According to PBE+D3(BJ), rhombohedral P4Te3 in R-3m has an a-axis lattice constant of 3.800 angstrom and a length of lattice vector c of 35.92 angstrom. At the PBEsol level, HfZrNbN3 in Imm2 shows an a-axis lattice constant of 3.166 angstrom, a unit-cell parameter b of 4.460 angstrom, a length of lattice vector c of 9.535 angstrom, a density of 9.981 g/cm³, a mean nearest-neighbor separation of 2.215 angstrom and a min. internuclear distance of 2.191 angstrom. According to PBEsol, Cu replacing Pt in L12 PtFe3 in Pm-3m (1 in 8) has an a-axis lattice constant of 3.661 angstrom, an average of the 12 shortest interatomic distances from the doping site of 2.547 angstrom and a lattice volume change on a per-atom basis of -1.043 %. At the PBEsol level, SrCu2Ga in R-3m shows an a-axis lattice constant of 4.239 angstrom, a length of lattice vector c of 15.80 angstrom, a density of 5.764 g/cm³, a mean nearest-neighbor separation of 2.602 angstrom and a min. internuclear distance of 2.473 angstrom. Experimentally, SrCu2Ga (R-3m) has a = 4.271, c = 15.925 Å (diffraction). At the PBEsol level, Co replacing Ni (next to 4 Pt and 6 Si) in monoclinic Ni4Pt4Ge3Si5 in Pm (1 in 8) shows an a-axis lattice constant of 5.369 angstrom, a unit-cell parameter b of 3.503 angstrom, a length of lattice vector c of 11.77 angstrom, an average of the 10 shortest interatomic distances from the doping site of 2.547 angstrom and a lattice volume change on a per-atom basis of -0.293 %. According to PBEsol, monoclinic Ni2Pd2SiGe3 in Pm (under +3% of biaxial strain in the (001) plane (on the ordered crystal's own axes)) has an a-axis lattice constant of 5.649 angstrom, a unit-cell parameter b of 3.590 angstrom and a length of lattice vector c of 5.747 angstrom. According to rev-vdW-DF2, Ga replacing Pb (site 1 of 2) in trigonal CdPb2I6 in P3m1 (1 in 8) has an a-axis lattice constant of 4.418 angstrom, a length of lattice vector c of 21.01 angstrom, an average of the 6 shortest interatomic distances from the doping site of 3.039 angstrom and a lattice volume change on a per-atom basis of -1.372 %. According to PBEsol, orthorhombic TiWO4 in Pmma has an a-axis lattice constant of 3.933 angstrom, a unit-cell parameter b of 3.827 angstrom, a length of lattice vector c of 8.961 angstrom, a density of 7.280 g/cm³, a mean nearest-neighbor separation of 1.924 angstrom and a min. internuclear distance of 1.887 angstrom. According to PBE, I replacing S (site 1 of 5) in rhombohedral ordered Mg0.8Cd0.2S in R3m (6.67% I) has an a-axis lattice constant of 4.110 angstrom, a length of lattice vector c of 50.88 angstrom, an average of the 4 shortest interatomic distances from the doping site of 2.990 angstrom and a lattice volume change on a per-atom basis of 4.758 %. At the PBEsol level, P replacing O in rutile tin dioxide (1 in 16) shows an a-axis lattice constant of 4.875 angstrom, a length of lattice vector c of 3.267 angstrom, an average of the 3 shortest interatomic distances from the doping site of 2.386 angstrom and a lattice volume change on a per-atom basis of 6.229 %. According to PBEsol, tetragonal TlInSe2 in I4/mcm has an a-axis lattice constant of 7.987 angstrom and a length of lattice vector c of 6.815 angstrom. When it is measured, a = 8.084, c = 6.844 Å (TlSe type, 298 K, X-ray powder diffraction). According to r2SCAN, trigonal NbSi2C3 in P3m1 has an a-axis lattice constant of 3.160 angstrom and a length of lattice vector c of 8.076 angstrom. According to PBEsol, cubic PdFeMnSi in F-43m has an a-axis lattice constant of 5.809 angstrom, a density of 8.309 g/cm³, a mean nearest-neighbor separation of 2.516 angstrom and a min. internuclear distance of 2.516 angstrom. According to PBEsol, monoclinic Al3GaIn2N6 in Cm has an a-axis lattice constant of 12.03 angstrom, a unit-cell parameter b of 3.245 angstrom, a length of lattice vector c of 7.710 angstrom, a density of 5.297 g/cm³, a mean nearest-neighbor separation of 1.939 angstrom and a mean Ga–neighbor distance (4 nearest neighbors) of 1.982 angstrom. According to PBEsol, tetragonal Al2NiCo in P4/mmm has an a-axis lattice constant of 2.820 angstrom and a length of lattice vector c of 5.775 angstrom. At the PBEsol level, tetragonal Co7Fe in P4/mmm shows an a-axis lattice constant of 3.471 angstrom and a length of lattice vector c of 6.973 angstrom. At the PBEsol level, trigonal Zn2EuP2 in P-3m1 shows an a-axis lattice constant of 4.019 angstrom, a length of lattice vector c of 6.721 angstrom, a density of 6.087 g/cm³, a mean nearest-neighbor separation of 2.516 angstrom and a min. internuclear distance of 2.414 angstrom. As measured, Zn2EuP2 (P-3m1) has a = 4.087 Å (trigonal CaAl2Si2-type, experimental lattice parameter from earlier work). At the PBE level, Cu2InScO4 in P-3m1 shows an a-axis lattice constant of 3.302 angstrom, a length of lattice vector c of 11.59 angstrom, a density of 5.326 g/cm³, a mean nearest-neighbor separation of 1.927 angstrom and a min. internuclear distance of 1.838 angstrom. According to PBE, O replacing N (site 4 of 6) in trigonal AlIn5N6 in P3m1 (1 in 24) has an a-axis lattice constant of 3.507 angstrom, a length of lattice vector c of 17.17 angstrom, an average of the 4 shortest interatomic distances from the doping site of 2.234 angstrom and a lattice volume change on a per-atom basis of 0.537 %. According to PBE+D3(BJ), In replacing Mo (site 1 of 4) in trigonal MoSSe in P3m1 (1 in 12) has an a-axis lattice constant of 3.238 angstrom, a length of lattice vector c of 24.83 angstrom, an average of the 6 shortest interatomic distances from the doping site of 2.720 angstrom and a lattice volume change on a per-atom basis of 1.892 %. At the r2SCAN level, bcc rubidium shows an a-axis lattice constant of 5.745 angstrom. Experiment gives it a = 5.63 Å (bcc). At the PBE+D3(BJ) level, monoclinic NbScS2Se2 in Pm shows an a-axis lattice constant of 5.772 angstrom, a unit-cell parameter b of 3.527 angstrom, a length of lattice vector c of 6.230 angstrom, a density of 4.713 g/cm³, a mean nearest-neighbor separation of 2.502 angstrom and a mean Sc–neighbor distance (6 nearest neighbors) of 2.596 angstrom. At the PBEsol level, rhombohedral scandium oxide in R-3c shows an a-axis lattice constant of 5.312 angstrom and a length of lattice vector c of 14.13 angstrom. At the PBE level, Nb replacing Ti in cubic Re2TaTi in Fm-3m (1 in 8) shows an a-axis lattice constant of 6.335 angstrom, an average of the 8 shortest interatomic distances from the doping site of 2.749 angstrom and a lattice volume change on a per-atom basis of 0.448 %. According to r2SCAN, MgSnP2 in I-42d has an a-axis lattice constant of 5.893 angstrom and a length of lattice vector c of 11.49 angstrom. At the PBEsol level, cubic CoTi in Pm-3m (remark: doubtful) shows an a-axis lattice constant of 2.939 angstrom, a density of 6.987 g/cm³, a mean nearest-neighbor separation of 2.545 angstrom and a min. internuclear distance of 2.545 angstrom. In the lab, it shows a = 2.991 Å (bcc, X-ray diffraction). According to r2SCAN, rhombohedral Cd6SSe5 in R3 has an a-axis lattice constant of 7.463 angstrom and a length of lattice vector c of 21.08 angstrom. At the PBE level, monoclinic AlAgSeTe in Cc shows an a-axis lattice constant of 8.784 angstrom, a unit-cell parameter b of 8.790 angstrom, a length of lattice vector c of 7.208 angstrom, a density of 5.030 g/cm³, a mean nearest-neighbor separation of 2.554 angstrom and a conventional unit cell angle β of 125.9 °. At the PBEsol level, P replacing C in hexagonal Ti2ZrC in P6_3/mmc (12.5% P) shows an a-axis lattice constant of 3.072 angstrom, a length of lattice vector c of 15.18 angstrom, an average of the 6 shortest interatomic distances from the doping site of 2.287 angstrom and a lattice volume change on a per-atom basis of 2.405 %. According to PBEsol, tetragonal NiCoHfSi2 in I-4m2 has an a-axis lattice constant of 3.691 angstrom and a length of lattice vector c of 9.630 angstrom. According to PBE+D3(BJ), AsSbSe2Te in R3m has an a-axis lattice constant of 3.987 angstrom, a length of lattice vector c of 27.98 angstrom, a density of 6.235 g/cm³, a mean nearest-neighbor separation of 2.779 angstrom and an average spacing between adjacent layers of 9.327 angstrom. At the PBE level, Bi replacing Ti in tausonite (strontium titanate) (1 in 8) shows an a-axis lattice constant of 3.995 angstrom, an average of the 6 shortest interatomic distances from the doping site of 2.127 angstrom and a lattice volume change on a per-atom basis of 4.521 %.